DFT results

Within r2SCAN+U, ε-Fe2O3 is found to have a maximum magnetic moment on an individual atom of 3.90 Bohr magnetons, a Js of 0.00 T and an energy of the lowest non-ferromagnetic order relative to the ferromagnetic state of -234 meV per magnetic atom. Measurements on Fe2O3 (Pna21) find an ordered moment of 3.7 μB (nanostructure, for Fe, neutron powder diffraction at 200 K) and a saturation moment per atom of 0.09378 μB (nanostructure, 5 K, SQUID magnetometry).
Mn2PtO6 in Pbcn was studied in PBEsol+DMFT at 600 K with no U on the anions, paramagnetic, at long wavelengths, where its DMFT refractive index n in the long-wavelength limit equals 3.28.
Within DFT (r2SCAN), Cs2NaAs3O9 in R3 is found to have a high-frequency dielectric constant ε∞ (r2SCAN) of 2.54.
LiGdSiO4 in I-4 was studied in hybrid DFT (HSE06), where its calculated Eg^dir equals 6.53 eV, its calculated band gap in the presence of spin-orbit coupling equals 6.21 eV, its mass density equals 5.40 g/cc and its signed distance to the hull of all other phases (positive above) equals 87 meV atom⁻¹.
Within r2SCAN with independent particles and HSE06's gap, at 589 nm, LiMg11HgAu5Al6O24 in P-1 is found to have a double refraction at 589 nm (if that is longer than the direct-gap wavelength) of 0.537 and a real part of the refractive index at 589 nm (provided the direct gap exceeds the photon energy) of 2.46.
Sc3MoO6 in R-3 was studied in Boltzmann equation in r2SCAN+U (remark: without scattering by spins), where its lattice thermal conductivity anisotropy κ_max/κ_min at 300 K (r2SCAN+U, BTE) equals 1.05, its lattice thermal conductivity along the least conductive direction at 300 K (BTE, r2SCAN+U) equals 12.33 W/mK and its mean phonon thermal conductivity κph at 300 K calculated using r2SCAN with a Hubbard U correction equals 12.5 W/mK.
GaAsHI in P3m1 was studied in HSE06+D3, where its net magnetization equals 0.00 μB/atom.
Within DFT (PBEsol), CaCuZn4 in P-6m2 is found to have a formation energy of -0.23 eV per atom.
Within DFT (r2SCAN), Al2B5 in C2/m is found to have a calculated band gap of 0.00 eV.
Within DFT (r2SCAN), Na2Zn17 in R-3m is found to have a second-highest principal plasma energy divided by the highest of 1, a flat-surface absorptance averaged over the solar spectrum of 20 %, a visible light transmittance of a film 10 nm thick of 15 %, a quasi-static Q_LSPR (−ε1/ε2) at 633 nm of 0.98, a reflectivity R(λ = 633 nm) of 77 % and a reflectance difference between polarizations at 633 nm of 4 points.
Within DFT (r2SCAN), a (10-12)-oriented LiTi3S4 surface in P-3m1 is found to have a work function φ of 4.06 eV.
a (10-10)-oriented La7Pt3 surface in P63mc was studied in DFT (r2SCAN), where its γ_surf equals 0.85 J/m².